DFT results

Calculations on Al2Cu (P-3m1) with PBEsol yield an a-axis length of 2.848 Å, a lattice constant c of 6.167 Å, a mass density of 4.505 g/cm^3, a ⟨dNN⟩ of 2.549 Å and a shortest nearest-neighbor distance of 2.549 Å. As measured, Al2Cu (θ, I4/mcm) has a density of 4.36 g/cm³. With r2SCAN, we obtain for a Ga atom occupying a Ge lattice site (Ga_Ge) in TaTi3Si3Ge (Pmm2) (1/4 substitution) an a-axis length of 3.596 Å, a unit-cell edge length b of 4.454 Å, a lattice constant c of 7.550 Å, an average distance from the impurity site to the 12 nearest atoms of 2.780 Å and a relative change in volume per atom of -0.195 %. With r2SCAN, we obtain for a P atom occupying an As lattice site (P_As) in PdAs2 (palladium diarsenide) (Pa-3) (1/16 substitution) an a-axis length of 6.010 Å, an average distance from the impurity site to the 4 nearest atoms of 2.423 Å and a relative change in volume per atom of -0.879 %. Calculations on fluorite-type scandium dihydride with r2SCAN yield an a-axis length of 4.772 Å. As measured, ScH2 (Fm-3m) has a = 4.783 Å (298 K, X-ray powder diffraction). With PBEsol, we obtain for Hf substituting for Y in M'-YTaO4 (P2/c) (25% Hf) an a-axis length of 5.057 Å, a unit-cell edge length b of 5.345 Å, a lattice constant c of 5.247 Å and an average distance from the impurity site to the 8 nearest atoms of 2.197 Å. Calculations on a Cl atom occupying a S lattice site (Cl_S) in Sn2SSe (Pmn21) (1/8 substitution) with r2SCAN+rVV10 yield an a-axis length of 4.024 Å, a unit-cell edge length b of 11.45 Å, a lattice constant c of 4.505 Å, an average distance from the impurity site to the 3 nearest atoms of 2.908 Å and a relative change in volume per atom of -0.151 %. Calculations on GeSSe (P3m1) with PBE+D3(BJ) yield an a-axis length of 3.504 Å, a lattice constant c of 11.62 Å, a mass density of 4.939 g/cm^3, a ⟨dNN⟩ of 2.478 Å and a mean interlayer distance of 5.808 Å. Measurements on GeSSe (β) find a density of 3.6 g/cm³ (after shock compression). With PBE, we obtain for CdZn2Te3 (P3m1) an a-axis length of 4.466 Å, a lattice constant c of 11.01 Å, a mass density of 5.467 g/cm^3, a ⟨dNN⟩ of 2.704 Å and a shortest nearest-neighbor distance of 2.671 Å. Calculations on a Sn atom occupying a Ga lattice site (Sn_Ga) (site 5 of 6) in Ga2PAs (Cm) (8.33% Sn doping) with r2SCAN yield an a-axis length of 13.07 Å, a unit-cell edge length b of 4.015 Å, a lattice constant c of 11.14 Å, an average distance from the impurity site to the 4 nearest atoms of 2.578 Å and a relative change in volume per atom of 3.062 %. Calculations on a substitutional Hf impurity (Hf_Nb) in Nb (niobium) (1/32 substitution) with PBEsol yield an a-axis length of 3.279 Å, an average distance from the impurity site to the 8 nearest atoms of 2.889 Å and a relative change in volume per atom of 0.608 %. With r2SCAN, we obtain for In substituting for Sn in SnGe4C (P3m1) (1 in 4) an a-axis length of 3.850 Å, a lattice constant c of 9.799 Å, an average distance from the impurity site to the 4 nearest atoms of 2.581 Å and a relative change in volume per atom of -0.671 %. Calculations on Zn4ZrP2As2 (P4/mmm) with PBE yield an a-axis length of 3.971 Å and a lattice constant c of 11.49 Å. With PBE, we obtain for C15 LuFe2 (Fd-3m) an a-axis length of 7.140 Å. Experimentally, it has a = 7.217 Å (MgCu2 type). With PBEsol, we obtain for a (0001) film of Gd2O3 (about 12 Å thick) an a-axis length of 3.705 Å, a ⟨dNN⟩ of 2.300 Å and an out-of-plane distance between the outermost atoms of 10.01 Å. Calculations on a Bi atom occupying a Te lattice site (Bi_Te) in Cd2SeTe (P3m1) (1/9 substitution) with PBE yield an a-axis length of 4.521 Å, a lattice constant c of 7.506 Å, an average distance from the impurity site to the 4 nearest atoms of 2.880 Å and a relative change in volume per atom of 0.389 %. Calculations on a P atom occupying a Se lattice site (P_Se) (site 5 of 5) in Ge8S2Se5Te (Pm) (10% P doping) with rev-vdW-DF2 yield an a-axis length of 8.747 Å, a unit-cell edge length b of 3.838 Å, a lattice constant c of 10.96 Å, an average distance from the impurity site to the 3 nearest atoms of 2.448 Å and a relative change in volume per atom of -1.955 %. Calculations on an Al atom occupying a Si lattice site (Al_Si) (site 1 of 2) in tr6-calcium disilicide (1/16 substitution) with r2SCAN yield an a-axis length of 3.895 Å, a lattice constant c of 30.41 Å, an average distance from the impurity site to the 3 nearest atoms of 2.416 Å and a relative change in volume per atom of 1.556 %. With PBEsol, we obtain for a (010)-cut slab of CoMnP2 (thickness: approx. 10 Å, indexing: ordered cell) (remark: doubtful) an a-axis length of 3.010 Å, a unit-cell edge length b of 5.736 Å, a ⟨dNN⟩ of 2.211 Å and an out-of-plane distance between the outermost atoms of 9.363 Å. Calculations on NaNO3 (C2/c) with PBEsol yield an a-axis length of 8.855 Å, a unit-cell edge length b of 5.114 Å and a lattice constant c of 6.224 Å. With PBE, we obtain for LiFeP (P4/nmm) an a-axis length of 3.691 Å and a lattice constant c of 5.862 Å. Measurements on it find a = 3.698 Å (tetragonal 111-type, 300 K, powder XRD). With PBE, we obtain for HgZnTeSe (P3m1) an a-axis length of 4.363 Å, a lattice constant c of 7.277 Å, a mass density of 6.541 g/cm^3, a ⟨dNN⟩ of 2.643 Å and an average distance between Te and its 4 nearest neighbours of 2.775 Å. With PBEsol, we obtain for a Ge atom occupying an In lattice site (Ge_In) in alpha-copper indium diselenide (1/8 substitution) an a-axis length of 5.765 Å, a lattice constant c of 11.56 Å, an average distance from the impurity site to the 4 nearest atoms of 2.570 Å and a relative change in volume per atom of -0.462 %. Calculations on a Ge atom occupying a vanadium lattice site (Ge_V) in BVS4 (I-4) (1/5 substitution) with PBEsol yield an a-axis length of 5.060 Å, a lattice constant c of 9.014 Å, an average distance from the impurity site to the 4 nearest atoms of 2.248 Å and a relative change in volume per atom of -0.648 %. With PBE, we obtain for Cu substituting for Ni (next to 4 Co, 4 Mn and 4 Ni) in Mn2Co3Ni3 (P-4m2) (8.33% Cu) an a-axis length of 3.579 Å, a lattice constant c of 6.977 Å, an average distance from the impurity site to the 12 nearest atoms of 2.532 Å and a relative change in volume per atom of 0.759 %. Calculations on ZrTiO4 (zirconium titanate) (C2) with PBEsol (remark: doubtful) yield an a-axis length of 5.523 Å and a unit-cell edge length b of 5.533 Å. Calculations on an Al atom occupying a Ge lattice site (Al_Ge) in GeSi3O8 (P2/m) (1/4 substitution) with PBE yield an a-axis length of 4.287 Å, a unit-cell edge length b of 2.742 Å, a lattice constant c of 8.601 Å, an average distance from the impurity site to the 6 nearest atoms of 1.885 Å and a relative change in volume per atom of -0.310 %. With PBEsol, we obtain for HfTiNbN3 (C2) an a-axis length of 5.338 Å, a unit-cell edge length b of 9.333 Å, a lattice constant c of 3.086 Å, a mass density of 9.559 g/cm^3, a ⟨dNN⟩ of 2.156 Å and an average distance between Ti and its 6 nearest neighbours of 2.164 Å. With PBE, we obtain for a Bi atom occupying a Si lattice site (Bi_Si) in WSiC2 (P63mc) (1/8 substitution) an a-axis length of 3.142 Å, a lattice constant c of 11.43 Å, an average distance from the impurity site to the 4 nearest atoms of 2.290 Å and a relative change in volume per atom of 3.727 %. Calculations on Al2SeS (R3m) with PBE+D3(BJ) yield an a-axis length of 3.637 Å and a lattice constant c of 47.98 Å. Calculations on a sheet of SnGeSb4Te8 with LDA yield an a-axis length of 4.200 Å, a unit-cell edge length b of 7.292 Å and an out-of-plane distance between the outermost atoms of 11.00 Å. With PBEsol, we obtain for SiGe (Ama2) an a-axis length of 3.932 Å, a unit-cell edge length b of 11.10 Å, a lattice constant c of 7.859 Å, a mass density of 3.900 g/cm^3, a ⟨dNN⟩ of 2.382 Å and a closest contact distance among atoms other than hydrogen of 2.366 Å. With PBE+D3(BJ), we obtain for Mo2Se3Te (P-3m1) an a-axis length of 3.332 Å and a lattice constant c of 25.96 Å.